Computed values

We ran r2SCAN+U on Sc₃VO₆ (space group R3̄) and found that its mass density is 4.07 g cm⁻³ and its energy above the convex hull of competing phases is 3 meV atom⁻¹.
We ran anisotropic Eliashberg theory in r2SCAN on Ta2AlC MAX phase (space group P63/mmc) and found that its Tc (anisotropic Eliashberg, r2SCAN) is 0.0 K.
We ran r2SCAN+rVV10 on the (10-11) surface of Bi2Sb2S3 (space group R-3m) (remark: perhaps lowered by a distortion) and found that its surface formation energy is 0.48 J m-2.
We ran the RPA on formation and cohesion (on r2SCAN's orbitals) on Ba₃SrMg₂Si₄O₁₄ (space group Cm) and found that its RPA cohesive energy is 5.86 eV/atom and its energy of formation from the elements within the RPA is -3.28 eV/atom.
We ran r2SCAN+rVV10 on Sn₅Te₆ (space group C2/m) and found that its average volume per atom is 32.1 Å3/atom.
We ran r²SCAN on Dy₂Fe₁₂Al₅ (space group R3m) and found that its average volume per atom is 14.4 Å3/atom.
Experiment gives TaSe2 (P-6m2) a density of 8.665 g/cm³ (4Ha). When 4H(a)-TaSe₂ is calculated with vdW-DF3-opt2, the mass density is 8.66 g cm⁻³, the energy above the convex hull of competing phases is -55 meV atom⁻¹ and the N(EF) is 0.87 per eV per atom.
When K2NaCl3 (space group P-3m1) is calculated with r2SCAN+rVV10, the average volume per atom is 27.2 Å3/atom.
When VNi (space group P4/mmm) is calculated with r²SCAN, the average volume per atom is 11.6 Å3/atom.
Experiment gives BaCO3 (Pnma) a density of 4.308 g/cm³. When calcite-type BaCO₃ is calculated with r²SCAN, the mass density is 3.84 g cm⁻³ and the cohesive energy is 6.01 eV/atom.
When YHgIn (space group P63mc) is calculated with r²SCAN, the mass density is 9.01 g cm⁻³, the energy above the convex hull of competing phases is -66 meV atom⁻¹ and the N(EF) is 0.14 per eV per atom.
We ran r2SCAN+U on RbNa2FeO3 (space group Pnma) and found that its net magnetic moment per magnetic atom with unconstrained spin directions is 0.00 Bohr magnetons.
When Mn₃Co₄Ge (space group I4/mmm) is calculated with r2SCAN+DMFT at 600 K with a fixed double counting, paramagnetic, the charge gap of the paramagnetic DMFT solution is 0.0 eV, the largest instantaneous local magnetic moment along one axis from DMFT is 3.52 Bohr magnetons and the maximum persistent local magnetic moment along one axis in the paramagnetic state (DMFT) is 3.31 Bohr magnetons.
We ran r2SCAN+U on BaCoTeO₆ (space group P312) and found that its incompressibility is 104 GPa.
We ran r2SCAN+U on CaV3O6 (space group P42/nmc) and found that its average volume per atom is 10.4 Å3/atom.
When Pr₂NiCoO₆ (space group P2₁/c) is calculated with r2SCAN+U (remark: 4f moments left out), the net magnetization is 0.30 μB/atom.
When SrZn₂P₂ (space group P3̄m1) is calculated with LAK, the average volume per atom is 21.2 Å3/atom.
When MnTaOF₅·4H₂O (space group P2₁) is calculated with r2SCAN+U+rVV10 (remark: the magnetic order is undecided), the net magnetization is 0.25 μB/atom.
We ran DD-RSH-CAM with spin-orbit coupling on Cs₂Li₃GaO₄ (space group Ibam) and found that its theoretical energy gap is 7.39 eV.
We ran r²SCAN on ScMnGe (space group P6̄2m) and found that its incompressibility is 92 GPa.
We ran r²SCAN on Sc₂FeSi₂ (space group C2/m) and found that its average volume per atom is 16.5 Å3/atom.
When Sr₁₂Zn₂Co₆O₂₅ (space group C2/m) is calculated with a learned potential, at 300 K with vibrations, on a structure that the potential relaxed and DFT didn't, the mean atomic volume at T = 300 K from a machine-learned force field with lattice vibrations is 13.28 Å3/atom.
Experiment gives CuNbO3F (P-1) a volume of 12.44 Å³/atom (diffraction). We ran r²SCAN on CuNbO3F (space group P-1) and found that its average volume per atom is 12.5 Å3/atom.
When Eu2ZnGe3 (space group P63/mmc) is calculated with r²SCAN, the average volume per atom is 23.1 Å3/atom.
We ran r²SCAN on Hg2ZnS3 (space group Cmc21) and found that its incompressibility is 64 GPa.
In the lab, TaN (P-62m) shows a band gap of 0 eV (ε, hexagonal, a metal, no gap). When epsilon-TaN (space group P6̄2m) is calculated with PBEsol+DMFT at 600 K, paramagnetic, the effective mass enhancement from dynamical mean-field theory is 1.05, the Sommerfeld coefficient γ per formula unit from DMFT is 0.4 mJ/(mol K²), the equal-time local moment from DMFT is 1.587 Bohr magnetons, the local magnetic moment at long times in dynamical mean-field theory is 0.00 Bohr magnetons and the charge gap of the paramagnetic DMFT solution is 0.0 eV.
We ran HSE06 on BeAl₂SiN₄ (space group Pc) and found that its theoretical smallest direct gap is 6.54 eV.
When BaCaFe4O7 (space group Cc) is calculated with r2SCAN+U, the incompressibility is 103 GPa.
When the (1 1 0) facet of chalcopyrite BeGeP₂ is calculated with r²SCAN, the surface formation energy is 1.12 J m-2.
We ran AFQMC on cohesion (with the RPA's size correction) on CaAl₂Se₂S₂ (space group Cccm) and found that its E_coh (AFQMC) is 4.433 eV/atom and its correlation share of E_coh is 32 %.
We ran r²SCAN on FeSb2O6 (space group P42/mnm) (remark: the magnetic order is undecided) and found that its net magnetization is 0.46 μB/atom.
We ran r²SCAN on Cu₂InSe₂S (space group Cmc2₁) and found that its formation energy from the elements is -0.47 eV/atom.